DFT results

PtPd2Zn6 in C2/m / MACE-MPA-0 (machine-learned potential) / E_f: -0.42 eV atom⁻¹
ZrGeO4 in I41/a / TM / computed lowest direct bandgap: 4.225 eV
FePdNi in I4mm / WC / magnetic moment per atom: 1.26 Bohr magnetons per atom
C6H12N4O8Ge in P-1 / rVV10 (remark: doubtful) / reciprocal of the direction-averaged inverse hole effective mass: 5.702 mₑ
SrIn6Zn4 in P-6m2 / MACE-MPA-0 (machine-learned potential) (remark: without LO-TO splitting) / top zone-centre optical mode: 133 cm-1
Zr3AlN in Cmcm, -0.8% (010) biaxial strain / PBEsol / computed band gap: 0.00 eV
ZnY2SiN4 in I-42m, with the lattice vectors of ZnY2GeN4 / evGW0@PBEsol / computed band gap: 1.48 eV
C6H14N4O4S2 in P-1 / HSE06+D3(BJ) (remark: doubtful: it includes the strain energy of another functional's geometry) / E_f: -0.44 eV atom⁻¹
wolframite InTaO4, +1.5% [100]/[010] shear strain / TPSS / computed lowest direct bandgap: 3.990 eV
In4AlN4As in R3m / MACE-MPA-0 (machine-learned potential) / G_Hill: 26.56 GPa / Hill Young's modulus EH: 72.96 GPa / C11: 126.4 GPa / C12: 59.06 GPa / C13: 86.55 GPa / C33: 179.9 GPa
MgBi2O6 in P-421m / HSE12 / computed lowest direct bandgap: 0.252 eV; vs experiment: MgBi2O6 (trirutile, P42/mnm): band gap 1.66 eV (powder, UV-Vis diffuse reflectance)
TaVIr10 in Imm2, +1.2% (001) biaxial strain / r2SCAN / lattice parameter a: 8.366 Å / b-axis length: 8.867 Å / c: 4.732 Å / volumetric mass density: 20.38 g/cm³ / ⟨dNN⟩: 2.703 Å / minimum distance from Ta to its nearest neighbors: 2.751 Å
Pd2Au3In2 in C2/m / PBEsol / N(E) within ~0.2 eV of EF: 0.289 states/eV per atom / G_Hill: 33.01 GPa / Hill Young's modulus EH: 92.12 GPa / νH: 0.395 / longitudinal wave velocity of the polycrystalline aggregate: 3.653 km/s / polycrystalline transverse sound velocity: 1.521 km/s
SnSi4 in I-4m2, -1% (001) biaxial strain / PBEsol / strain energy: 1.998 meV/atom / mean in-plane stress σ∥ (positive = tensile): -1.427 GPa
NaLaO2 in I41/amd / PBEsol / E_f: -2.75 eV atom⁻¹
AgAu5Ga2Bi2 in P3m1 / PET-OMat-S (machine-learned potential) / C11: 83.30 GPa / C12: 80.54 GPa / C13: 47.46 GPa / C33: 69.99 GPa / C44: 4.56 GPa
CuCo2CrO4 in C2/m / PBEsol / E_f: -0.92 eV atom⁻¹
BAl3As2P2 in Pm / GFN1-xTB (tight binding) / wavenumber of the lowest-lying optical phonon at the Brillouin zone centre (negative if imaginary): 45.27 cm-1
CrZn3Se4 in P-43m, AFM, alternating (111) planes / r2SCAN / N(E) within ~0.4 eV of EF: 0.438 states/eV per atom / largest atomic spin magnetic moment: 3.655 μB
Al3BNP3 in Cm, +2% (010) biaxial strain / HSE06 / strong optical absorption onset E_onset at 10 μm⁻¹: 3.107 eV / power reflection coefficient at 589 nm: 26.62 % / refractive index n (λ = 589 nm): 3.130 / extinction coefficient at 589 nm: 0.076 / refractive index n (λ = 193 nm): 2.467 / extinction coefficient at 193 nm: 2.693
C8H26Al2N4 in P-1 / DSH / computed band gap: 7.14 eV
MoRu in R-3m / N12 / N(E) within ~0.2 eV of EF: 1.052 states/eV per atom / average electron speed at the Fermi level: 5.383 10⁵ m/s
V2Sn3S6Se4 in P3m1, under uniaxial strain of +1% in the [11-20] direction / rev-vdW-DF2 (remark: doubtful: the cells may differ in a second way, such as a distortion that only some of them made, so their differences needn't come from the stated change) / N(E) within ~0.4 eV of EF: 0.410 states/eV per atom
PbAg2GeO4 in I222 / r2SCAN / E_f: -1.05 eV atom⁻¹